Calculated properties

At the PBE0 level, Mg4SSe2Te (P-4m2) shows a calculated minimum direct band gap of 3.715 eV.

At the HISS level, trigonal TlSiS3 (P-31m) (biaxially strained by +1% in the (0001) plane) shows a calculated minimum direct band gap of 1.783 eV.

According to DFT-HSE06, triclinic LiMgBO3 (P-1) has a calculated minimum direct band gap of 6.915 eV.

At the r2SCAN0 level, rhombohedral LuZnPO (R-3m) (uniaxial strain ε = -0.8% along [1-100]) shows a calculated minimum direct band gap of 2.590 eV.

At the DFT-HSE06 level, YAgTiS4 (Imma) shows a calculated minimum direct band gap of 0.780 eV.

At the DFT-HSE06 level, PbO2 (Pnnm) (at 1.5 GPa) shows a calculated minimum direct band gap of 0.543 eV.

At the DFT-HSE06 level, monoclinic Zn2Y2Cu2As3P (Cm) (biaxially strained by -1% in the (001) plane) shows a calculated minimum direct band gap of 0.377 eV, an elastic strain energy of 1.690 meV/atom and an avg. in-plane stress (+ = tension) of -1.405 GPa.

At the CAM-B3LYP level, tetragonal AgIn2PSe2 (I-4m2) (biaxially strained by +1% in the (001) plane) shows a calculated minimum direct band gap of 3.338 eV.

At the RS-DDH level, LiAlSe2 (I-42d) shows a calculated minimum direct band gap of 4.470 eV. In the lab, LiAlSe2 (Pna21) shows a band gap of 3.6 eV (powder, optical band gap).

At the DFT-HSE06 level, monoclinic AgPbCl3 (Pm) shows a calculated minimum direct band gap of 4.278 eV.

At the RS-DDH+SOC level, tetragonal CaAg2TiS4 (I-4) shows a calculated minimum direct band gap of 2.927 eV.

According to B3LYP, trigonal BaLuO6I (P312) has a calculated minimum direct band gap of 4.389 eV.

At the DFT-HSE06 level, tetragonal ZnTl2SiSe4 (I-42m) shows a calculated minimum direct band gap of 1.169 eV.

According to DFT-PBEsol, rhombohedral GaAl4PSb4 (R3m) ((0001) biaxial strain, ε_∥ = +3%, ε_⊥ = 0) (remark: doubtful: the gap is so narrow that the bands may be crossed or inverted) has a calculated minimum direct band gap of 0.033 eV.

At the HISS level, monoclinic Zr2TiSe4S2 (C2/m) shows a calculated minimum direct band gap of 1.276 eV.

According to r2SCAN+SOC, orthorhombic SrCaZnAs2 (Cmc21) (biaxially strained by +1.6% in the (100) plane) has a calculated minimum direct band gap of 0.991 eV.